DFT results

- CdI2-type nickel ditelluride, ε_biax = +1% in the (0001) plane: PBE+D3(BJ) lattice constant a 3.878 Å, lattice constant c 5.054 Å, density 7.919 g/cm³, mean distance to the nearest neighbour 2.586 Å, shortest distance from Te to its first shell of neighbours 2.586 Å, longest distance from Te to its first shell of neighbours 2.586 Å [lab value: unstrained NiTe2 (melonite, P-3m1): density 7.73 g/cm³ (natural mineral, composition may vary towards NiTe); unstrained NiTe2 (melonite, cadmium iodide type, P-3m1): a = 3.869, c = 5.308 Å]
- CdZnGeO4 in Imma, +0.5% biaxial strain in the (010) plane: PBEsol lattice constant a 6.013 Å, lattice constant b 6.048 Å, lattice constant c 8.943 Å, density 6.421 g/cm³, mean distance to the nearest neighbour 1.969 Å, shortest distance from O to its first shell of neighbours 1.881 Å
- cubic perovskite YAlO3 in Pm-3m, at 10 GPa: PBE lattice constant a 3.657 Å, density 5.562 g/cm³, mean distance to the nearest neighbour 1.980 Å, shortest distance from O to its first shell of neighbours 1.829 Å, longest distance from O to its first shell of neighbours 1.829 Å, change in volume -4.414 % [lab value: YAlO3 (orthorhombic perovskite, Pnma) at ambient pressure: density 5.35 g/cm³]
- magnesium metastannate in Pm-3m, no. 221, at 10 GPa: PBEsol lattice constant a 3.919 Å, density 5.270 g/cm³, mean distance to the nearest neighbour 2.122 Å, mean distance from the Mg site to its 12 nearest neighbours 2.771 Å
- Cu3Au-type Pd₃Sn: PBE lattice constant a 4.040 Å, density 11.03 g/cm³, mean distance to the nearest neighbour 2.856 Å [lab value: a = 3.974 Å (polycrystal, powder XRD)]
- HfZr₂Ti₂N₅ in R-3m, no. 166, ε_biax = -0.8% in the (0001) plane: PBEsol lattice constant a 3.103 Å, lattice constant c 38.26 Å, density 8.223 g/cm³, mean distance to the nearest neighbour 2.180 Å, shortest distance from Hf to its first shell of neighbours 2.209 Å, longest distance from Hf to its first shell of neighbours 2.209 Å
- LiAg3O2 in R-3m, at 7.5 GPa: PBEsol lattice constant a 6.142 Å, lattice constant c 7.931 Å, density 6.969 g/cm³, mean distance to the nearest neighbour 1.855 Å, mean distance from the Li site to its 2 nearest neighbours 1.703 Å [lab value: LiAg3O2 (Ibam) at ambient pressure: density 7.04 g/cm³]
- PdPtTe₂ in P-3m1, no. 164, +2.4% uniaxial deformation along [1-100]: PBEsol lattice constant a 4.234 Å, lattice constant c 5.581 Å, density 10.89 g/cm³, mean distance to the nearest neighbour 2.761 Å, shortest distance from Pt to its first shell of neighbours 2.751 Å, longest distance from Pt to its first shell of neighbours 2.825 Å
- ordered ZnS₀.₆Se₀.₄ in R3m, no. 160: PBEsol lattice constant a 3.865 Å, lattice constant c 47.48 Å, density 4.711 g/cm³, mean distance to the nearest neighbour 2.344 Å, shortest distance from Se to its first shell of neighbours 2.405 Å, longest distance from Se to its first shell of neighbours 2.441 Å
- GaAlNAs in P3m1, no. 156: PBEsol lattice constant a 3.563 Å, lattice constant c 5.996 Å, density 4.675 g/cm³, mean distance to the nearest neighbour 2.060 Å
- β-NiZn in Pm-3m, no. 221: PBEsol lattice constant a 2.843 Å, density 8.968 g/cm³, mean distance to the nearest neighbour 2.462 Å [lab value: a = 2.908 Å (β, B2)]
- β-sodium disulfide, -1% uniaxial deformation along [0001]: PBE lattice constant a 4.513 Å, lattice constant c 10.18 Å, density 2.038 g/cm³, mean distance to the nearest neighbour 2.536 Å, shortest distance from S to its first shell of neighbours 2.168 Å, longest distance from S to its first shell of neighbours 2.168 Å [lab value: unstrained NaS (β, Li2O2 type, P63/mmc): density 2.05 g/cm³; unstrained NaS (P63/mmc): a = 4.494, c = 10.228 Å (X-ray rotation and powder photographs)]
- ordered WSe₁.₇₅Te₀.₂₅ in Cm, no. 8, -0.8% uniaxial deformation along [010]: PBE+D3(BJ) lattice constant a 26.58 Å, lattice constant b 3.281 Å, lattice constant c 5.730 Å, density 9.636 g/cm³, mean distance to the nearest neighbour 2.549 Å, shortest distance from W to its first shell of neighbours 2.530 Å
- ordered In₀.₅Ga₀.₅N in P-4m2, no. 115, ε_biax = -3% in the (001) plane: PBE lattice constant a 3.279 Å, lattice constant c 5.000 Å, density 6.567 g/cm³, mean distance to the nearest neighbour 2.021 Å, shortest distance from Ga to its first shell of neighbours 1.977 Å, longest distance from Ga to its first shell of neighbours 1.977 Å
- CaMnGe₂O₇ in Ama2, no. 40: PBE+U lattice constant a 7.294 Å, lattice constant b 15.54 Å, lattice constant c 5.408 Å
- MgCu2-type dysprosium dialuminide: PBEsol lattice constant a 7.791 Å, density 6.080 g/cm³, mean distance to the nearest neighbour 2.913 Å [lab value: a = 7.842 Å (powder XRD), density 5.965 g/cm³ (X-ray density)]
- V₃Si₄As₂ in C222, no. 21: PBEsol lattice constant a 4.608 Å, lattice constant b 7.974 Å, lattice constant c 6.452 Å, density 5.814 g/cm³, mean distance to the nearest neighbour 2.480 Å
- Ti₃VSi₃Ge in Pm, no. 6: PBEsol lattice constant a 4.290 Å, lattice constant b 3.532 Å, lattice constant c 7.482 Å, density 5.155 g/cm³, mean distance to the nearest neighbour 2.548 Å, β of the conventional cell 92.91 °
- Mn2Ni2OF6 in Fd-3m: PBE+U lattice constant a 10.15 Å
- CoCuAl₃ in P3m1, no. 156: PBE lattice constant a 4.081 Å, lattice constant c 4.941 Å, density 4.740 g/cm³, mean distance to the nearest neighbour 2.434 Å
- Pb₂SnTiO₆ in R3m, no. 160, ε_biax = -2% in the (0001) plane: PBE lattice constant a 5.627 Å, lattice constant c 14.39 Å, density 8.545 g/cm³, mean distance to the nearest neighbour 2.084 Å, shortest distance from O to its first shell of neighbours 1.913 Å, longest distance from O to its first shell of neighbours 2.119 Å
- Ti₅Nb₂NiSi₈ in Pm, no. 6, ε_biax = +1% in the (001) plane: PBEsol lattice constant a 4.962 Å, lattice constant b 3.640 Å, lattice constant c 13.03 Å, density 5.023 g/cm³, mean distance to the nearest neighbour 2.438 Å, shortest distance from Nb to its first shell of neighbours 2.523 Å
- ordered Mg₀.₄Zn₀.₆O in Cm, no. 8: LDA lattice constant a 10.55 Å, lattice constant b 3.201 Å, lattice constant c 7.807 Å, density 4.709 g/cm³, mean distance to the nearest neighbour 1.948 Å, β of the conventional cell 119.7 °
- PbBi₂Te₄ in I-4m2, no. 119, at 3 GPa: PBEsol lattice constant a 6.144 Å, lattice constant c 12.16 Å, density 8.217 g/cm³, mean distance to the nearest neighbour 3.045 Å, shortest distance from Te to its first shell of neighbours 3.010 Å, longest distance from Te to its first shell of neighbours 3.131 Å [lab value: PbBi2Te4 (trigonal, R-3m) at ambient pressure: density 7.92 g/cm³]
- ordered Zr₀.₅Ti₀.₅Se₂ in I-4m2, no. 119, ε_biax = +3% in the (001) plane: LDA lattice constant a 5.298 Å, lattice constant c 10.10 Å, density 5.330 g/cm³, mean distance to the nearest neighbour 2.548 Å, shortest distance from Zr to its first shell of neighbours 2.607 Å, longest distance from Zr to its first shell of neighbours 2.649 Å
- WMoS₂Te₂ in P-6m2, no. 187: PBE+D3(BJ) lattice constant a 3.308 Å, lattice constant c 12.98 Å, density 8.087 g/cm³, mean distance to the nearest neighbour 2.567 Å
- Sc2TaNbN4 in P3m1, at 2.5 GPa: PBE lattice constant a 3.078 Å, lattice constant c 21.18 Å, density 8.024 g/cm³, mean distance to the nearest neighbour 2.200 Å, shortest distance from Nb to its first shell of neighbours 2.139 Å, longest distance from Nb to its first shell of neighbours 2.267 Å
- NiCu₅ in C2/m, no. 12: r²SCAN lattice constant a 4.355 Å, lattice constant b 7.554 Å, lattice constant c 4.350 Å, density 9.252 g/cm³, mean distance to the nearest neighbour 2.506 Å, β of the conventional cell 109.2 °
- Bi₂TiAlO₆ in Amm2, no. 38, +1% uniaxial deformation along [010]: PBEsol lattice constant a 7.700 Å, lattice constant b 5.533 Å, lattice constant c 5.583 Å, density 8.222 g/cm³, mean distance to the nearest neighbour 1.957 Å, shortest distance from O to its first shell of neighbours 1.866 Å
- Hf₃Co₄Ni₂Si₆ in F222, no. 22, ε_biax = +1% in the (001) plane: PBEsol lattice constant a 5.283 Å, lattice constant b 9.715 Å, lattice constant c 15.56 Å, density 8.791 g/cm³, mean distance to the nearest neighbour 2.358 Å, shortest distance from Si to its first shell of neighbours 2.232 Å
- ordered In₀.₅Ga₀.₅Sb in P3m1, no. 156: PBEsol lattice constant a 4.453 Å, lattice constant c 7.350 Å, density 5.631 g/cm³, mean distance to the nearest neighbour 2.697 Å, shortest distance from Ga to another atom 2.657 Å
- AsMn2SbO6 in R3m, -1.5% biaxial strain in the (0001) plane: PBE lattice constant a 5.508 Å, lattice constant c 14.79 Å, density 5.163 g/cm³, mean distance to the nearest neighbour 1.917 Å, shortest distance from As to its first shell of neighbours 1.865 Å, longest distance from As to its first shell of neighbours 1.865 Å